When C6H12N2O4 (P-1) at ambient pressure is measured, the volume is 8.17 Å³/atom (120 K, diffraction). Within r2SCAN+D3(BJ), triclinic C$_6$H$_{12}$N$_2$O$_4$ [P$\bar{1}$] (at 1 GPa) is found to have a volume per atom of 7.6 Å^3/atom.
Within DFT (r2SCAN), orthorhombic Co$_5$Ga$_6$ [Immm] (+2% uniaxial strain along [100]) is found to have an elastic strain energy of 3.627 meV per atom and a stress along the uniaxial loading direction (positive for tension) of 4.896 GPa.
monoclinic C$_4$HClN$_2$S$_2$ [P2$_1$/c] (at 1 GPa) was studied in DFT (LDA), where its computed minimum direct energy gap equals 1.258 eV.
Within DFT (PBEsol), hexagonal CoPu$_2$ [P$\bar{6}$2m] (+1.2% biaxial strain in the (0001) plane) is found to have a density of states N(E) averaged over approximately E$_F$ ± 0.2 eV of 3.477 states/eV per atom, a spin polarization near the Fermi level of 70.50 %, a highest spin magnetic moment among all atomic sites of 4.784 μB, an elastic strain energy of 0.993 meV per atom and a mean in-plane stress (negative in compression) of 0.469 GPa.
trigonal ordered CuGa$_{0.5}$Al$_{0.5}$O$_2$ [P$\bar{3}$m1] (-0.8% biaxial strain in the (0001) plane) was studied in revTPSS, where its elastic strain energy equals 1.792 meV per atom and its mean in-plane stress (negative in compression) equals -2.591 GPa.
Within MACE-MPA-0 (machine-learned potential), trigonal PdPt$_2$Si$_3$Ti$_3$ [P3m1] is found to have a volume per atom of 17.4 Å^3/atom.
tetragonal Pd$_3$W [P4/mmm] was studied in DFT (LDA), where its density of states N(E) averaged over approximately E$_F$ ± 0.2 eV equals 0.799 states/eV per atom and its ⟨v$_F$⟩ equals 4.600 10⁵ m/s.
orthorhombic AgF$_4$Ni [Cmmm] was studied in DFT (r2SCAN), where its magnetization M equals 0.17 Bohr magnetons per atom.